Calculated properties

Within DFT (PBE), cubic GdPtBi (space group F-43m) is found to have a lattice parameter a of 6.789 angstrom, a crystal density of 11.91 g/cm^3, an average nearest-neighbor distance ⟨d<sub>NN</sub>⟩ of 2.940 angstrom and an average bond length from Gd to its 4 closest atoms of 2.940 angstrom. When it is measured, a = 6.68 Å (single crystal, X-ray diffraction).
A two-dimensional structure of MoSeTe (two layers, turned 180°, Se over Te) was studied in PBE+D3(BJ), where its interlayer binding energy of the bilayer equals 0.370 J/m2.